Computed values

Within PBEsol, La substituting for Ca in cotunnite-type calcium hydride (1 in 8) is found to have a lattice constant a of 5.798 Å, a lattice constant b of 3.608 Å, a lattice constant c of 6.735 Å, a mean distance from the doped site to its 9 nearest neighbours of 2.416 Å and a change in volume per atom of 2.840 %. Within PBEsol, germanium (Ia-3) is found to have a lattice constant a of 6.949 Å. In experiments on it, a = 6.932 Å. P-gold(I) bromide was studied in r2SCAN+D3(BJ), where its lattice constant a equals 4.196 Å, its density equals 8.364 g/cm³ and its mean spacing of the layers equals 6.244 Å. As measured, it has a = 4.296, c = 12.146 Å (diffraction). As measured, AuBr (phase not stated) has a density of 7.9 g/cm³. Within PBE, Ga substituting for Pb in PbSnSSe (Pmm2) (25% Ga) is found to have a lattice constant a of 4.174 Å, a lattice constant b of 5.976 Å, a lattice constant c of 4.346 Å, a mean distance from the doped site to its 6 nearest neighbours of 2.949 Å and a change in volume per atom of -4.109 %. Within r2SCAN, Sb substituting for Ti in anatase titanium dioxide (10% Sb) is found to have a lattice constant a of 3.816 Å, a lattice constant c of 9.604 Å, a mean distance from the doped site to its 6 nearest neighbours of 1.972 Å and a change in volume per atom of 1.734 %. Within r2SCAN, As substituting for Te in Ga1 In1 Te2 (R-3m) (12.5% As) is found to have a lattice constant a of 4.235 Å, a lattice constant c of 20.73 Å, a mean distance from the doped site to its 6 nearest neighbours of 2.831 Å and a change in volume per atom of -3.364 %. Within PBE, silver aluminum selenide (I2₁2₁2₁) (under -1.5% of biaxial strain in the (100) plane) is found to have a lattice constant a of 5.938 Å, a lattice constant b of 6.143 Å and a lattice constant c of 10.96 Å. Within PBEsol, perovskite SrTaNO2 (I4/mcm) is found to have a lattice constant a of 5.595 Å, a lattice constant c of 8.201 Å, a density of 8.139 g/cm³, a mean distance to the nearest neighbour of 2.138 Å and a mean distance from Sr to its 8 nearest neighbours of 2.691 Å. Experiment gives it a = 5.703 Å (tetragonal perovskite, powder, X-ray Rietveld refinement). D019 Ti3Sn (P63/mmc) was studied in PBE, where its lattice constant a equals 5.912 Å, its lattice constant c equals 4.757 Å, its density equals 6.051 g/cm³, its mean distance to the nearest neighbour equals 2.916 Å and its shortest distance between two atoms equals 2.906 Å. Experiment gives it a = 5.916, c = 4.764 Å (D0_19, Ni3Sn type) and a density of 6 g/cm³. Si substituting for Al in Al1 As4 Ga3 (P3m1) (1 in 4) was studied in PBE, where its lattice constant a equals 4.080 Å, its lattice constant c equals 13.28 Å, its mean distance from the doped site to its 4 nearest neighbours equals 2.453 Å and its change in volume per atom equals 0.238 %. Cu1 Ni1 (C2/m) was studied in PBEsol, where its lattice constant a equals 8.198 Å, its lattice constant b equals 2.475 Å, its lattice constant c equals 4.308 Å, its density equals 9.429 g/cm³, its mean distance to the nearest neighbour equals 2.439 Å and its β of the conventional cell equals 99.96 °. Bi substituting for Se in Mo1 Nb1 S3 Se1 (P3m1) (1 in 4) was studied in PBE+D3(BJ), where its lattice constant a equals 3.210 Å, its lattice constant c equals 12.59 Å, its mean distance from the doped site to its 3 nearest neighbours equals 3.041 Å and its change in volume per atom equals 1.081 %.